When CaSc2 in #139 is calculated with r2SCAN, the mean atomic volume is 30.0 Å^3/atom.

We ran rev-vdW-DF2 on CsSb4O6I in #191 and found that its mean atomic volume is 23.8 Å^3/atom.

When Na2SnGeBr6 in R3 is calculated with r2SCAN+rVV10, the mean atomic volume is 31.9 Å^3/atom.

When antiperovskite Co3ZnN is calculated with r2SCAN, the mean atomic volume is 10.3 Å^3/atom.

When YRu3B2 (P6/mmm) is measured, the volume is 13.13 Å³/atom (diffraction). We ran r2SCAN on YRu3B2 in #191 and found that its mean atomic volume is 13.1 Å^3/atom.

When Sc3BSb in #221 is calculated with r2SCAN, the mean atomic volume is 19.8 Å^3/atom.

When double perovskite Ba2ScTaO6 in #225 is calculated with r2SCAN, the mean atomic volume is 14.0 Å^3/atom.

When MoSBr in #216 is calculated with r2SCAN, the mean atomic volume is 21.0 Å^3/atom.

When CsClF in #55 is calculated with r2SCAN+rVV10, the mean atomic volume is 35.5 Å^3/atom.

In the lab, InN (P63mc) shows a volume of 15.39 Å³/atom (diffraction). When InN in F-43m is calculated with r2SCAN+rVV10, the mean atomic volume is 15.5 Å^3/atom.

When Ge2Sb2Se3S2 in P-3m1 is calculated with optB86b-vdW, the mean atomic volume is 24.0 Å^3/atom.

We ran r2SCAN on LaTh2NiSi in #38 and found that its mean atomic volume is 26.7 Å^3/atom.

We ran r2SCAN+rVV10 on Zr3Bi in #223 and found that its mean atomic volume is 22.8 Å^3/atom.

Measurements on Ba2InSbSe5 (Cmc21) find a volume of 29.56 Å³/atom (153 K, diffraction). We ran HSE06+D3 on Ba2InSbSe5 in #36 and found that its mean atomic volume is 28.6 Å^3/atom.

When Li4FeSb2 in P4/nmm is calculated with r2SCAN, the mean atomic volume is 18.8 Å^3/atom.

When CuSe2Cl in I212121 is calculated with r2SCAN+rVV10, the mean atomic volume is 23.9 Å^3/atom.